Computed values

the (001) Ba8 Ca1 surface (I4/mmm) (film thickness 9.4 Å) was studied in r2SCAN+SOC, where its calculated E$_{gap}$ equals 0.00 eV.
Within WC, the (100) S1 Sb1 Sc2 surface (Pnma) (film thickness 9.9 Å) is found to have a calculated E$_{gap}$ of 0.00 eV.
the (11$\bar{2}$0) As1 C2 Hf4 In1 surface (P$\bar{6}$m2) (film thickness 5.0 Å) was studied in DFT (LDA), where its calculated E$_{gap}$ equals 0.00 eV.
Within HISS+SOC, the (010) surface of SrLaAuSTe2 (Cmcm) (21.6 Å film) is found to have a calculated E$_{gap}$ of 1.41 eV.
Within r2SCAN+SOC, Cu1 Mg1 Rh1 Sn1 (F$\bar{4}$3m) is found to have a calculated E$_{gap}$ of 0.00 eV.
Within DFT-HSE06, a free-standing 2D crystal of ordered Sn$_{0.625}$Ge$_{0.375}$O (Pmm2) (2 monolayers) is found to have a calculated E$_{gap}$ of 1.02 eV.
β-Ag$_{2}$CdI$_{4}$ (I$\bar{4}$2m) was studied in r2SCANh, where its calculated E$_{gap}$ equals 2.93 eV.
Within HISS, the (100) surface of CaNi2In2 (I4/mmm) (6.5 Å film) is found to have a calculated E$_{gap}$ of 0.00 eV.
Ag1 La1 Zn2 (Fm$\bar{3}$m) was studied in DFT-HSE06, where its calculated E$_{gap}$ equals 0.00 eV.
Within SOGGA, Au2 Se4 Sn1 Sr1 (I222) is found to have a calculated E$_{gap}$ of 0.88 eV.
Within DFT-PBEsol, the (010) Ag4 Au3 surface (Immm) (film thickness 6.1 Å) is found to have a calculated E$_{gap}$ of 0.00 eV.
Within MS-B86bl, a (0001)-oriented slab of Ir2 Sc4 Si1 (~15 Å thick, indexed on the ordered crystal's axes, outermost Sc replaced by Ti) is found to have a calculated E$_{gap}$ of 0.00 eV.
the (11$\bar{2}$0) O1 Sr1 Te1 Zn1 surface (P6$_{3}$mc) (film thickness 8.3 Å) was studied in HISS, where its calculated E$_{gap}$ equals 3.67 eV.
Within DFT-HSE06, a (001)-oriented slab of Au5 Ga2 Zn2 (~10 Å thick, indexed on the ordered crystal's axes, outermost Au replaced by Ag) is found to have a calculated E$_{gap}$ of 0.00 eV.
Fe8N (I4/mmm) was studied in DFT-HSE06, where its calculated E$_{gap}$ equals 0.00 eV.
Within DFT-PBEsol, the (11$\bar{2}$0) Mo1 Ta3 W3 surface (R3m) (film thickness 11.3 Å) is found to have a calculated E$_{gap}$ of 0.00 eV.
Experimentally, Mg0.25Zn0.75S (alloy, P63mc) has a band gap of 3.95 eV (film, 300 K, optical transmission). ordered Mg$_{0.25}$Zn$_{0.75}$S (Cm) was studied in SG4, where its calculated E$_{gap}$ equals 2.23 eV.
Cu2 F2 O1 Se1 Sr2 (P4mm) was studied in SCAN+rVV10, where its calculated E$_{gap}$ equals 0.63 eV.
Within HSEsol, Fr2HCl (R-3m) is found to have a calculated E$_{gap}$ of 3.53 eV.
Ba2 Pd1 Te1 (Imma) was studied in DFT-HSE06, where its calculated E$_{gap}$ equals 0.83 eV.
Fe1 Mo1 Ni1 Pt1 (I$\bar{4}$m2) was studied in DFT-r2SCAN (remark: doubtful), where its calculated E$_{gap}$ equals 0.00 eV.
Sr2PtIn6 (P-3m1) was studied in DFT-r2SCAN, where its calculated E$_{gap}$ equals 0.00 eV.
Cd1 F4 H2 (Fddd) was studied in DFT-HSE06, where its calculated E$_{gap}$ equals 7.02 eV.
the (11$\bar{2}$0) Ba1 Ca4 Sr2 surface (P3m1) (film thickness 10.0 Å) was studied in HISS, where its calculated E$_{gap}$ equals 0.00 eV.
Within r2SCAN+SOC, the (10-10) surface of La3PdGa3Ge2 (P-62m) (18.8 Å film) is found to have a calculated E$_{gap}$ of 0.00 eV.
Within DFT-HSE06, the (110) Co3 Ni2 Pd1 surface (P4/mmm) (film thickness 5.3 Å) is found to have a calculated E$_{gap}$ of 0.00 eV.
Ge1 Lu2 Te1 (I$\bar{4}$2d) was studied in DFT-r2SCAN, where its calculated E$_{gap}$ equals 0.66 eV.
the (010) Ba1 Sn2 Te3 surface (P$\bar{1}$) (film thickness 20.9 Å) was studied in HSE12s, where its calculated E$_{gap}$ equals 0.84 eV.
Ca1 Ga1 Ni2 (P6$_{3}$/mmc) was studied in DFT-PBEsol, where its calculated E$_{gap}$ equals 0.00 eV.
ordered Hf$_{0.6}$Zr$_{0.4}$Se$_{2}$ (C2/m) was studied in rVV10, where its calculated E$_{gap}$ equals 0.31 eV.
Within HISS, the (010) surface of Hg2Zn3S4Se (Cm) (7.9 Å film) is found to have a calculated E$_{gap}$ of 2.85 eV.
the (11$\bar{2}$0) Hg2 Se3 Te2 Zn3 surface (R3m) (film thickness 4.2 Å) was studied in DFT-r2SCAN, where its calculated E$_{gap}$ equals 2.09 eV.